First-principles data

cubic TaRhCo4 in F-43m, no. 216 was studied in PET-OMat-S (machine-learned potential), where its lowest q = 0 optical phonon frequency ν_opt (minus sign if imaginary) equals 98.54 1/cm. hexagonal ScHfSnN in P-6m2, no. 187 was studied in rSCAN, where its DOS within ~0.2 eV of EF equals 0.338 states/eV per atom. GaAl2N3 in I-4m2 was studied in hybrid DFT (HSE06), where its calculated energy band gap equals 4.49 eV. When GaAl2N3 (alloy, P63mc) is measured, the band gap is 4.87 eV (film, optical transmittance and reflectance). cubic Sc4PSe3 in Pm-3m, no. 221 (+2% biaxial strain parallel to (111)) was studied in DFT (PBEsol) (remark: doubtful), where its DOS within ~0.2 eV of EF equals 0.477 states/eV per atom. Within DFT (PBEsol), tetragonal NaBaSF in P4/nmm, no. 129 is found to have an E_f of -2.39 eV per atom. monoclinic Ga3GeCN3 in Pm, no. 6 was studied in DFT (PBEsol) (remark: without LO-TO splitting), where its top zone-centre optical mode equals 736 1/cm. Within SevenNet-0 (machine-learned potential), tetragonal CaRhSi in P4/nmm, no. 129 is found to have a bulk elastic modulus of 62 GPa. Within M05-2X, cubic Be3ZnSe4 in P-43m, no. 215 is found to have a calculated energy band gap of 5.70 eV. NbPS in Immm was studied in DFT (PBEsol), where its E_f equals -0.96 eV per atom. trigonal Na3In3SeS5 in P31m, no. 157 (under 1 GPa) was studied in DFT (r2SCAN) (remark: without LO-TO splitting), where its top zone-centre optical mode equals 287 1/cm. TiSnS2Te2 in P3m1 (on the lattice of ZrSnS2Te2) was studied in HSE12s, where its calculated energy band gap equals 0.00 eV. orthorhombic MgScCu2Ag2 in Imm2, no. 44 was studied in WC, where its DOS within ~0.4 eV of EF equals 0.536 states/eV per atom.